| Crystal | Symmetry | System | Method | Ionization energy [eV] | lab value |
|---|---|---|---|---|---|
| rutile SnO2 | P42/mnm | (100) surface, 7.1 Å film | HSEsol | 9.1 | SnO2 (rutile, P42/mnm): ionisation energy = 8.5 eV |
| Cu2AsBr | P3m1 | (11-20) surface, 5.3 Å film | RPBE | 4.2 | - |
| YScInN<sub>3</sub> (yttrium scandium indium nitride) | Imm2 | (0 1 0) surface plane, t<sub>film</sub> = 4.7 Å | DFT (PBEsol) | 3.9 | - |
| (0 1 0)-oriented ordered Cd<sub>0.5</sub>Zn<sub>0.5</sub>O surface | Cm | t<sub>film</sub> = 8.6 Å | DFT (PBE) | 5.7 | - |